Calculated properties

Q: What does r2SCAN meta-GGA give for OsRhAl2 (I4/mmm)?
A: The net magnetization is 0.00 Bohr magnetons per atom.

Q: What does HSE06, with the vacuum from r2SCAN give for a (100) slab of orthorhombic SnCaN2 (#33) (against: water)?
A: The HSE06 ionization potential is 4.90 eV and the electron affinity (EA) from the HSE06 hybrid functional is 2.43 eV.

Task: estimate the r2SCAN meta-GGA result for cubic Al2CuTc (#225).
Answer: average volume per atom 13.3 Å3/atom

Q: What does r2SCAN+rVV10 give for NaAgF4 (I4/mcm)?
A: The net magnetization is 0.00 Bohr magnetons per atom.

Q: What does r2SCAN meta-GGA give for triclinic CaSr3B8O16 (#2)?
A: The average volume per atom is 11.1 Å3/atom.

Task: estimate the r2SCAN meta-GGA result for rhombohedral NiLi2Si3 (#166).
Answer: average volume per atom 13.4 Å3/atom

Q: What does HSE06 hybrid DFT give for rhombohedral UScO4 (#166)?
A: The computed min. direct gap is 2.84 eV.

Q: What does HSE06 hybrid DFT give for triclinic K2P4S11 (#1)?
A: The computed band gap Eg is 2.69 eV.

Q: What does r2SCAN meta-GGA give for β1-Cu3Al (Fm-3m)?
A: The average volume per atom is 12.1 Å3/atom.

Task: estimate the DFT (PBE) result for monoclinic Sn2Ni2Sm (#11).
Answer: formation energy from the elements -0.52 eV/atom

Task: estimate the r2SCAN meta-GGA result for tetragonal Ni2LiF6 (#136).
Answer: ρ 4.33 g/cc, E_compound − E_competing phases -4 meV per atom, cohesive energy 4.15 eV/atom and density of states at the Fermi energy 0.19 per eV per atom

Task: estimate the r2SCAN meta-GGA result for tetragonal AlGaSc2Gd (#102).
Answer: average volume per atom 22.4 Å3/atom

Q: What does r2SCANh give for chalcopyrite-type CuPN2?
A: The computed min. direct gap is 3.31 eV and the ρ is 5.33 g/cc.

Q: What does r2SCAN meta-GGA give for hexagonal Ni2ThSi (#194)?
A: The ρ is 9.42 g/cc, the E_compound − E_competing phases is 35 meV per atom, the cohesive energy is 5.66 eV/atom and the density of states at the Fermi energy is 0.84 per eV per atom.

Task: estimate the r2SCAN meta-GGA result for D4-ordered AgSbTe2.
Answer: average volume per atom 28.4 Å3/atom
As measured, AgSbTe2 (P4/mmm) has a volume of 27.91 Å³/atom (293 K, diffraction).

Task: estimate the r2SCAN meta-GGA result for orthorhombic ThSc2EuO6 (#26).
Answer: ρ 7.18 g/cc, E_compound − E_competing phases 41 meV per atom and cohesive energy 7.10 eV/atom